First-principles data

Al6Ba4O13 [P63mc] was studied in an optimally tuned hybrid with spin-orbit coupling, where its computed electronic band gap equals 3.26 eV.

Within r²SCAN, a (230)-oriented surface of BeMgGeSiN4 [Pc] (remark: may be polar) is found to have a surface energy of 2.19 J m⁻².

Within r²SCAN, ScW2N4 [Pnnm] is found to have a magnetic moment of 0.00 Bohr magnetons per atom.

Within r²SCAN, GaNi2Hf2Sb [I-42d] is found to have a computed direct band gap of 0.58 eV.

Ag2KPS4 [I-42m] (gap: HSE06, wavelength: 193, period: 100, width: 30, height: 150) was studied in r2SCAN with the gap of HSE06, with independent particles, where its film RI at 193 nm equals 2.18 and its k (film, λ = 193 nm) equals 1.50.

Within r2SCAN+U, V2FeAgO7 [P-1] is found to have a mean atomic volume of 12.9 Å³ per atom. In the lab, it shows a volume of 12.93 Å³/atom (293 K, diffraction).

Within r²SCAN, rhombohedral NiLaO3 is found to have a ΔHf of -2.49 eV/atom.

Within Boltzmann equation in r2SCAN+rVV10, CdCa2Sb2 [Cmc21] (temperature: 300) is found to have an orientation-averaged phonon thermal conductivity at 300 K from r²SCAN Boltzmann transport calculations of 0.73 W m⁻¹ K⁻¹, a smallest principal value of the lattice thermal conductivity tensor at 300 K from the Boltzmann transport equation with r²SCAN of 0.57 W m⁻¹ K⁻¹, an anisotropy factor κ_lat(max)/κ_lat(min) at T = 300 K from the BTE with the r2SCAN meta-GGA of 1.76, a r2SCAN+vdW average phonon linewidth-to-frequency ratio at 300 K of 6.6 % and a proportion of κ_lat due to interband phonon tunnelling at 300 K (r2SCAN with vdW interactions) of 20 %.

AlGaAg2Te4 [I-42m] was studied in r²SCAN, where its mean atomic volume equals 30.7 Å³ per atom.

Within r2SCAN+rVV10, SnIn3Pt3PdTi4Li3 [R3m] is found to have a magnetic moment of 0.00 Bohr magnetons per atom.

BaIr2BeB [I4mm] was studied in r²SCAN, where its magnetic moment equals 0.00 Bohr magnetons per atom.

CaLi2Si4S4 [P-3m1] was studied in the Wannier-Mott model (on r2SCAN's masses and permittivity) (remark: by the Wannier-Mott model), where its computed electron–hole binding energy counted in the optical gap E_opt equals 0.04 eV.

Within r2SCAN, of the electrons alone, at long wavelengths, GeS2 [P42/nmc] is found to have an optical anisotropy Δn of 0.152 and an index of refraction of 2.332. Experimentally, GeS2 (amorphous) has a refractive index of 2.2 (at 589 nm).

Ga3OCl5 [P-1] was studied in r²SCAN, where its density ρ equals 2.78 g cm⁻³, its ΔE vs. competing phases equals 29 meV per atom and its cohesive energy equals 3.35 eV/atom.

Within rev-vdW-DF2, SnGe2Te4 [R-3m] is found to have a mean atomic volume of 29.1 Å³ per atom.

NiTe2 [Pnma] was studied in r²SCAN, where its shear elastic modulus equals 33 GPa and its modulus of elasticity in tension equals 84 GPa.